SrTe2 (100) surface (I4/mcm), 3.5 Å film | r2SCAN | surface energy σ 0.5 J/m²
Mn2CoGe (F-43m), Pd substituting for Co, 1 in 8 | PBEsol (remark: doubtful) | substitution energy E_sub 0.6 eV
YScPd (P31m), Ta substituting for Sc, 1 in 9 | PBEsol | N(E) within ~0.4 eV of EF 1.028 states/eV per atom
MgAu6Zn5 (Immm), (001) surface, 6.6 Å film | r2SCAN | workfunction 4.6 eV
Mg2AlIn3Te8 (C2) | r2SCAN | formation enthalpy -0.6 eV per atom
Ru5PdGa6 (001) surface (Immm), 19.1 Å film | PBEsol | N(E) within ~0.2 eV of EF 0.787 states/eV per atom
La3ZnAl3Si2 (P-62m) | r2SCAN+SOC (remark: doubtful: it includes the strain energy of another functional's geometry) | formation enthalpy -0.6 eV per atom
YPd2Sn (P63/mmc), (10-10) surface, 11.8 Å film | HISS | workfunction 3.5 eV
FrPbCO3F (11-20) surface (P-6m2), 8.1 Å film | r2SCAN (remark: doubtful: the cells may differ in a second way, such as a distortion that only some of them made, so their differences needn't come from the stated change) | surface energy σ 0.3 J/m²
Au5Ag2In6Sb2 (P1), In-site Pb (site 4 of 6), 1 in 12 | MACE-MPA-0 (machine-learned potential) | substitution energy E_sub 0.3 eV
TaNi (P4/nmm), Ta-site vanadium, 1 in 16 | HSE06 | N(E) within ~0.4 eV of EF 0.404 states/eV per atom
Na2CdSnBr6 (R3), Sn-site In, 1 in 4 | vdW-DF-cx | total magnetization of the cell 1 μB | maximum spin magnetic moment on a single atom 0.368 μB
Al3PAs2 (C2) | PBEsol | cell volume per atom 22 Å^3/atom
γ-Cu9Al4, neutral Cu vacancy (site 4 of 6), 52-atom cell | r2SCAN+D4 | N(E) within ~0.4 eV of EF 0.200 states/eV per atom
TiMn2Ga3 (100) surface (Cmmm), 5.7 Å film | PBEsol (remark: doubtful) | workfunction 4.4 eV
MgScGa (10-10) surface (P-62m), 6.0 Å film | r2SCAN | workfunction 3.1 eV
Ta2Nb2Ru (110) surface (I4/mmm), 4.5 Å film | vdW-DF3-opt1 | workfunction 4.6 eV
sphalerite ZnTe, Zn-site P, 1 in 16 | PBEsol (remark: doubtful) | total magnetization of the cell 0.996 μB | maximum spin magnetic moment on a single atom 0.218 μB
RuCo2NiAl4 (P4/mmm), neutral Al vacancy, 32-atom cell, from the pure elements | HSE06 (remark: doubtful: it includes the strain energy of another functional's geometry) | defect formation energy 4.1 eV
Ta3Al2C (P4132) | r2SCAN | a-axis length 7.059 Å | ρ 11.50 g/cm3 | average nearest-neighbor distance 2.342 Å | shortest interatomic contact 2.208 Å
Ba4ZnAl (P4/mmm) | r2SCAN | N(E) within ~0.4 eV of EF 0.886 states/eV per atom
AgCd2AlS4 (Ama2) | r2SCAN+D3(BJ) | orientationally averaged effective hole mass (harmonic average) 0.498 m_e
PbS2, (010)-oriented slab, about 10 Å thick, with Mn for the outermost Pb | PBEsol | net magnetic moment μ 1.1 μB per atom
BaZrO3 (I4/mcm) | HSE06 | calculated widest band gap in the vicinity of the Fermi level 4.710 eV | calculated energy of the lowest unoccupied state relative to the highest occupied state 4.710 eV [experiment: BaZrO3 (perovskite, Pm-3m): band gap 5.0 eV (powder, optical spectroscopy)]